DFT results

revPBE predicts that MgIn2Sn (Cmmm) has a theoretical band gap of 0.00 eV.
Experimentally, bulk CaCd2P2 (P-3m1) has a band gap of 1.58 eV (powder, photoluminescence). DFT-r2SCAN predicts that the (11-20) surface of CaCd2P2 (P-3m1) (8.6 Å film) has a theoretical band gap of 1.09 eV.
HSE06+D3(BJ)-ATM predicts that Li4SO (P4/mmm) has a theoretical band gap of 3.84 eV.
As measured, Mg0.5Zn0.5O (alloy) has a band gap of 4.5 eV (film). DFT-PBEsol predicts that MgZnO2 (P3m1) has a theoretical band gap of 1.69 eV.
PBE0@PBE gives CdZnTe2 (R3m) a theoretical band gap of 2.07 eV.
Measurements on bulk GaAs0.6P0.4 (alloy, F-43m) find a band gap of 1.91 eV (300 K). HSE06@PBE gives the (100) face of Ga5P2As3 (Imm2) (5.9 Å film) a theoretical band gap of 0.94 eV.
DFT-PBEsol gives a (0001)-oriented film of elemental iron (about 10 Å thick, with Cu for the outermost Fe) (remark: doubtful) a theoretical band gap of 0.00 eV.
DFT-PBEsol predicts that Hg4ZnTe5 (P1) has a theoretical band gap of 0.00 eV.
WC predicts that the (110) face of SnGeTe2 (P4/mmm) (9.2 Å film) has a theoretical band gap of 0.00 eV.
DFT-r2SCAN predicts that InGaSbAs (R3m) has a theoretical band gap of 0.00 eV.
In experiments on Al0.5In0.5N (alloy, wurtzite, P63mc), the optical gap is 2.56 eV (film, sputtered on sapphire, degenerate n-type 10^20-10^21 cm-3, Burstein-Moss shifted). DFT-r2SCAN predicts that AlInN2 (R-3m) has a theoretical band gap of 2.72 eV.
DFT-PBE predicts that a nanosheet of Hf3S3Te2Se (P31m) (2 layers) (remark: doubtful: the gap is so narrow that the bands may be crossed or inverted) has a theoretical band gap of 0.06 eV.
DFT-PBEsol gives Ga4N3As (Amm2) a theoretical band gap of 0.00 eV.
HSE06@PBE gives the (11-20) surface of Al2PAs (R3m) (5.9 Å film) a theoretical band gap of 1.05 eV.
As measured, bulk RbF (NaCl structure, Fm-3m) has a band gap of 10.35 eV. HSE06@PBE predicts that the (001) face of rock salt rubidium fluoride (Fm-3m) (8.6 Å film) has a theoretical band gap of 6.74 eV.
In the lab, C (Fd-3m) shows a band gap of 5.5 eV (diamond, 300 K). HSE06@PBE predicts that C (Fd-3m) has a theoretical band gap of 5.28 eV.